Formula, Symmetry, System, Theory, Remark, Volume [Å³/atom], observed
Pb2HfOS3, Immm, -, LAK, -, 22.9, -
BaCa3Se4, P4/mmm, at 2 GPa, DFT (LDA), -, 26.4, -
L12 Pd3Sn, Pm-3m, -, PET-OMAD-S (machine-learned potential), -, 15.7, volume 15.61 Å³/atom (diffraction)
PtSSe, C2/m, +1.2% biaxial strain in the (100) plane, rev-vdW-DF2, -, 21.9, -
Ge2Sn5Si, Cmm2, -3% biaxial strain in the (001) plane, hybrid DFT (HSE06), -, 30.4, -
Hf2NbRh6Zn3, Immm, uniaxial strain ε = -1.5% along [010], DFT (PBEsol), -, 14.7, -
SiSSe, Ima2, +2% biaxial strain in the (010) plane, r2SCAN+rVV10, doubtful: it relaxed to a cell whose proportions differ from the given one's by over 8%, 26.8, -
BaScAgSe3, Cmcm, -, DFT (PBEsol), -, 24.4, -
CoBi, P6_3/mmc, -, PET-OMAD-S (machine-learned potential), -, 18.0, -
Sr2GeO4, I4/mmm, +1% isotropic strain within the (001) plane, rigid-ion Morse (force field), -, 13.3, -
WPtAg, P4/nmm, -2.4% isotropic strain within the (001) plane, DFT (PBEsol), -, 15.3, -
CaLuZn, I4mm, -, r2SCAN+SOC, -, 26.6, -